DFT results

| Crystal | Symmetry | Case | Functional | Result | experiment |
|---|---|---|---|---|---|
| Y2C3N6 | C2/m | - | LC-ωPBE | computed smallest direct gap 8.967 eV | - |
| ScSbV2O8 | No. 3 | - | PBEsol | computed smallest direct gap 2.495 eV | - |
| beta-CdP2 | - | - | r2SCAN | computed smallest direct gap 1.808 eV | band gap = 2.02 eV (single crystal, 293 K) |
| Na2InBiI6 | R3 | - | PBEsol | computed smallest direct gap 1.368 eV | - |
| MoSi2-type Al2Os | - | - | HSE06 | computed smallest direct gap 2.082 eV | - |
| ordered MgS0.2Se0.6Te0.2 | No. 160 | - | HSE06 | computed smallest direct gap 2.330 eV | - |
| CaC2-III | No. 12 | - | HSE06 | computed smallest direct gap 4.137 eV | - |
| BaCa2PSb | P4mm | - | HSE06 | computed smallest direct gap 2.338 eV; hole mass (harmonic mean over directions) 1.111 m_e | - |
| Zn5OSe4 | No. 119 | - | r2SCAN+D3(BJ) | computed smallest direct gap 1.520 eV | - |
| ordered Cd0.25Zn0.75Se0.25Te0.75 | No. 160 | external pressure of 8 GPa | LDA | computed smallest direct gap 1.026 eV | - |
| SrTiSi2O7 | Cmcm | +1.5% uniaxial strain along [001], other dimensions held | HSE06 | computed smallest direct gap 5.855 eV; energy relative to the unstrained cell 2.496 meV/atom; uniaxial stress, positive in tension 4.208 GPa | - |
| InLiO2 | No. 156 | - | B1WC | computed smallest direct gap 3.824 eV | - |